ZrPtSe4 (space group P2/m, #10) (applied [001]–[010] shear of +2.25%) was studied in r2SCAN+rVV10, where its total energy per atom referenced to zero strain equals 1.132 meV atom⁻¹ and its shear stress equals 0.693 GPa.
Within rev-vdW-DF2, CoSnH3 (space group Cmcm, #63) is found to have a computed E_g of 0.00 eV.
Within GGA-PBEsol, Zr2FePt3 (space group R-3m, #166) (remark: doubtful) is found to have a magnetization M of 0.30 μB per atom.
Within DFT-LDA, a two-dimensional structure of GeSe (remark: doubtful) is found to have an ionization energy of 6.10 eV.
As measured, CoPt (P4/mmm) has an ordered moment of 1.7 μB (for Co, on a powder). Within DFT-LDA, L11 CoPt is found to have a DOS within ~0.2 eV of E_F of 1.057 states/eV per atom, an average Fermi velocity of 3.990 10⁵ m/s, a spin polarization ratio near the Fermi energy of -62.42 % and a maximum spin magnetic moment on a single atom of 1.817 Bohr magnetons.
HgMgS2 (space group P6_3mc, #186) was studied in GGA-PBEsol (remark: doubtful), where its mean clamped-ion dielectric constant equals 6.884 and its n_avg (long-wavelength limit, mean over directions) equals 2.624.
Within PET-OMat-S+D3(BJ) (machine-learned potential), Mo3WS8 (space group Imm2, #44) (+1% strain applied along the [100] axis) is found to have a volume per atom of 17.6 Å³ per atom.
Within GGA-PBEsol, SnSi3 (space group R3m) is found to have a lowest zone-centre optic mode frequency (negative when imaginary) of 72.36 cm-1.
Within GGA-PBE, Y4V16B3C (space group P-6m2, #187) is found to have a ΔE_f of -0.01 eV per atom.
CoNiGeSi (space group Pmn2_1, #31) (biaxial ε_∥ = -1.2%, (001) plane) was studied in GGA-PBE, where its unit cell dimension a equals 3.209 Å, its b equals 5.259 Å, its cell parameter along the c axis equals 5.947 Å, its ρ_calc equals 7.225 g/cm^3, its average nearest-neighbor distance ⟨d_NN⟩ equals 2.299 Å and its strain along the (001) plane normal equals 1.189 %.
KLaSn2O6 (space group P4/mmm, #123) was studied in PBE+D3 (remark: doubtful), where its hole effective mass (harmonic mean over directions) equals 2.440 m₀.
Within GGA-PBE, WMoSSe3 (space group Cm, #8) (applied [010]–[100] shear of +5.4%) (remark: doubtful: the k-points may have missed a band edge, or a crossing of bands) is found to have a computed E_g of 0.75 eV.
Within Stillinger-Weber (force field), sphalerite ZnTe (-1.5% strain applied along the [110] axis) is found to have a total energy per atom referenced to zero strain of 1.087 meV atom⁻¹ and a longitudinal stress in uniaxial tension (+) or compression (−) of -0.846 GPa.
Within GGA-PBE, FeCoPd (space group P3m1, #156) is found to have a ΔE_f of 0.07 eV per atom.
SrC2N2S2 (space group C2/c, #15) was studied in r²SCAN (remark: doubtful), where its average electron effective mass equals 1.63 m₀.
A two-dimensional structure of GeSb2STe3 (uniaxial ΔL/L_0 = -3% along the in-plane direction orthogonal to a shortest lattice vector) was studied in GGA-PBEsol (remark: doubtful), where its E_vac − E_CBM equals 4.53 eV.
CdMg4S5 (space group R3m, #160) was studied in r²SCAN, where its ΔE_f equals -1.48 eV per atom.
Within mBJ, Hf3GeO8 (space group P2/m) (at 3 GPa) is found to have a computed E_g of 4.21 eV.
Within GGA-PBEsol, Al2PAs (space group Cm, #8) is found to have a hole effective mass (harmonic mean over directions) of 0.287 m₀, a polycrystalline shear modulus in the Voigt-Reuss-Hill approximation of 42.52 GPa, a VRH Young's modulus of 108.2 GPa, a Poisson's ratio from the Hill-averaged bulk and shear moduli of 0.273 and an empirically predicted hardness H_V of 6.421 GPa.
In experiments on Zn0.75Mg0.25S (alloy, P63mc), the band gap is 3.95 eV (film, 300 K, optical transmission). Within SCAN, MgZn3S4 (space group P3m1) is found to have a computed E_g of 2.90 eV.
Within SevenNet-l3i5+D3(BJ) (machine-learned potential), SrAl6ZrO12 (space group C2) (-3% biaxial strain in the (100) plane, other dimensions held) is found to have a total energy per atom referenced to zero strain of 17.02 meV atom⁻¹ and a mean in-plane stress σ_∥ (positive = tensile) of -7.941 GPa.
In experiments on MoSSe (P3m1), the highest zone-centre phonon is 442 cm⁻¹ (film, 1 layer, 10 K, Raman). Within PBE+D3(BJ), MoSSe (space group P-6m2, #187) (biaxial ε_∥ = +1.6%, (0001) plane) (remark: without LO-TO splitting) is found to have a highest optical phonon frequency at Γ of 447 cm-1.
TaMn3Zn4 (space group Cmmm) (-0.75% biaxial strain in the (100) plane) was studied in GGA-PBEsol, where its unit cell dimension a equals 7.318 Å, its b equals 10.85 Å, its cell parameter along the c axis equals 2.704 Å, its ρ_calc equals 9.395 g/cm^3, its average nearest-neighbor distance ⟨d_NN⟩ equals 2.587 Å and its minimum first-shell distance around Ta equals 2.586 Å.
ThB12 (space group Fm-3m) was studied in GGA-PBEsol, where its ΔE_f equals -0.27 eV per atom.
When NbN (P63/mmc) is measured, the volume is 10.55 Å³/atom (diffraction). delta′-NbN (space group P6_3/mmc, #194) was studied in GGA-PBEsol, where its volume per atom equals 10.6 Å³ per atom.
CaMgTe2Se8 (space group I-4, #82) (at the lattice parameters of CaMgW2Se8) was studied in AM05, where its DOS within ~0.4 eV of E_F equals 0.478 states/eV per atom.
When unstrained Fe3Pt (Pm-3m) is measured, the ordered moment is 2.7 μB (for Fe). Within GGA-PBE, L12-ordered Fe3Pt (-1% strain applied along the [001] axis) is found to have a DOS within ~0.2 eV of E_F of 1.128 states/eV per atom, a spin polarization ratio near the Fermi energy of -38.18 % and a maximum spin magnetic moment on a single atom of 2.599 Bohr magnetons.
Within GGA-PBEsol, NaAgH2O2 (space group Pm, #6) is found to have a ΔE_f of -0.88 eV per atom.
YScGa2N4 (space group Cm, #8) (6 GPa) was studied in GGA-PBE, where its longest N bond length in the first coordination shell equals 2.318 Å and its change in cell volume equals -3.849 %.
Within MACE-MPA-0 (machine-learned potential), SrCaRu2O6 (space group I-42m) (-2.4% biaxial strain in the (001) plane) is found to have a total energy per atom referenced to zero strain of 7.753 meV atom⁻¹ and a mean in-plane stress σ_∥ (positive = tensile) of -4.461 GPa.
Within DFT-LDA, GaAlAsSb (space group C2/m) is found to have a DOS within ~0.2 eV of E_F of 0.344 states/eV per atom and an average Fermi velocity of 10.87 10⁵ m/s.
Within EAM (force field), Zr5CuPb3 (space group P6_3/mcm, #193) (biaxial ε_∥ = +0.5%, (10-10) plane) is found to have a volume per atom of 26.1 Å³ per atom.